## Ca2C3 [C2/m]
DFT (r2SCAN) results
cell volume per atom: 14.6 Å³ per atom

## WAlLuO₆ [P312]
DFT (r2SCAN) results
cell volume per atom: 11.4 Å³ per atom

## Ni₄GeSi [P4/mmm]
DFT (PBEsol) results
cell volume per atom: 12.6 Å³ per atom

## ZnRuSrH₆ [R3m]
DFT (PBEsol) results
K_0: 51 GPa

## MgHg₃SeTe₃ [Pmm2]
DFT (r2SCAN) results
ρ_calc: 6.739 g/cm^3
avg. NN distance r_NN: 2.742 Å
a: 4.586 Å
lattice parameter b: 9.122 Å
lattice parameter c: 6.408 Å
mean distance d_avg of the 4 nearest atoms from the Mg site: 2.784 Å

## PbSnAcKSe₄ [I4̄m2]
optB86b-vdW results
m_e*: 0.13 m0

## Ta2CuAl5 [P4/mmm]
DFT (PBEsol) results
E_form: -0.20 eV atom⁻¹

## HfZrNiS4 [Cm], +2% biaxial strain in the (001) plane, other dimensions held
DFT (PBEsol) results
remark: doubtful: the gap is so narrow that the bands may be crossed or inverted
theoretical minimum direct energy gap: 0.080 eV

## AlGa₂N₂As [P3m1]
r2SCAN+SOC results
theoretical E_gap: 0.00 eV

## CaGe2O5 [P-1], -1% biaxial strain in the (100) plane
hybrid DFT (HSE06) results
a: 5.470 Å
lattice parameter b: 5.464 Å
lattice parameter c: 6.836 Å
ρ_calc: 4.892 g/cm^3
avg. NN distance r_NN: 1.828 Å
minimum distance from Ge to its nearest neighbors: 1.742 Å
experiment: CaGe2O5 (P-1): c = 6.862 Å (powder X-ray diffraction, on the paper's own axes); unstrained CaGe2O5 (phase not stated): density = 4.86 g/cm³

## Zn₂SrBa₃As₂Sb₂ [Pm]
HSE12s results
cell volume per atom: 34.6 Å³ per atom

## ZnMgTe₂ [Pmc2₁], (100)-plane biaxial strain: +2.4%, cell clamped out of plane
DFT (r2SCAN) results
min. optical phonon freq. at Γ (imag. as negative): 42.51 1/cm
ε_∞ (isotropic average): 6.180
mean long-wavelength refractive index: 2.486

## Cu₂TeI₆ [R3̄]
LDA+U results
theoretical E_gap: 1.54 eV

## AlPt₃ [Pm3̄m], (110) biaxial strain, ε = +0.8%
DFT (PBEsol) results
min. optical phonon freq. at Γ (imag. as negative): 96.09 1/cm

## Sr2V2O7 [C2/m]
DFT (r2SCAN) results
static dielectric constant κ: 8.3

## MoP [P6̄m2], (0001) biaxial strain, ε = +1%
optB88-vdW results
cell volume per atom: 14.9 Å³ per atom
experiment: unstrained MoP (P-6m2): volume = 14.35 Å³/atom (diffraction)

## Bi₂Pt₂Pd [R3̄m], (0001)-plane biaxial strain: +2%, cell clamped out of plane
hybrid DFT (HSE06) results
remark: without LO-TO splitting
highest-frequency Γ mode without LO–TO splitting: 153 1/cm

## Hf₂Ba₃O₇ [I4/mmm]
DFT (r2SCAN) results
static dielectric constant κ: 30.0

## AlB₅P₅As [Pm]
HISS results
cell volume per atom: 13.1 Å³ per atom

## ZnSrAsI [R3̄m]
r2SCAN+rVV10 results
remark: doubtful: it includes the strain energy of another functional's geometry
E_form: -1.28 eV atom⁻¹

## PtMgCaGe₂ [I4̄m2]
r2SCAN+SOC results
E_form: -0.69 eV atom⁻¹

## hexagonal LiO, (112̄0) biaxial strain, ε = -1%
BEEF-vdW results
strain energy per atom: 1.161 meV atom⁻¹
mean biaxial stress (tension positive): -1.787 GPa

## ThCdBr₆ [C2/m]
HSE06+D3(BJ) results
m_e*: 0.51 m0

## TlKRb₂Cl₄ [P2/m]
PET-OMat-S (machine-learned potential) results
remark: without LO-TO splitting
highest-frequency Γ mode without LO–TO splitting: 145 1/cm

## La4O [Pm-3m], -0.8% biaxial strain in the (110) plane
hybrid DFT (HSE06) results
min. optical phonon freq. at Γ (imag. as negative): 72.54 1/cm

## SrNa₂SiO₄ [I4̄2m]
hybrid DFT (HSE06) results
cell volume per atom: 13.1 Å³ per atom

## BaMgAl [I4/mmm], -1% uniaxial strain along [110]
DFT (r2SCAN) results
electronic density of states near the Fermi level (within about 0.2 eV): 0.627 states/eV per atom
strain energy per atom: 0.418 meV atom⁻¹
uniaxial stress (tension positive): -0.474 GPa

## GaAlSSe2 [Cc]
r2SCAN+rVV10 results
remark: doubtful: it includes the strain energy of another functional's geometry
E_form: -0.91 eV atom⁻¹

## AgCa₂O₆I [R3], uniaxially strained by +4.5% along [11̄00]
DFT (PBEsol) results
static dielectric constant κ: 9.9

## ZrAgPdAu [Pmmm], on the lattice of ZrRhPdAu
DFT (PBEsol) results
electronic density of states near the Fermi level (within about 0.2 eV): 1.386 states/eV per atom
avg. Fermi velocity v_F: 2.236 10⁵ m/s

## AlIn₂La₃ [P3̄m1]
MACE-MPA-0 (machine-learned potential) results
remark: without LO-TO splitting
highest-frequency Γ mode without LO–TO splitting: 181 1/cm

## Ge5Si3 [Pm]
DFT (PBEsol) results
theoretical minimum direct energy gap: 0.189 eV